Simulation summary

Compound	Space group	System	Theory	Result	experiment
hexagonal Cs$_{3}$CuO	P6$_{3}$/mmc	[1$\bar{1}$00] axis strained by +1%, remaining dimensions unchanged	PBEsol	average distance from each atom to its closest neighbor 2.991 Å; shortest center-to-vertex distance in the Cu coordination polyhedron 3.893 Å; longest center-to-vertex distance in the Cu coordination polyhedron 4.231 Å	-
WMoS2Se2	P3m1	-1.2% biaxial strain in the (0001) plane	HSE06@PBE	computed band gap 0.87 eV	WMoS2Se2 (alloy, P63/mmc): optical gap 1.74 eV (nanostructure, UV-Vis absorbance)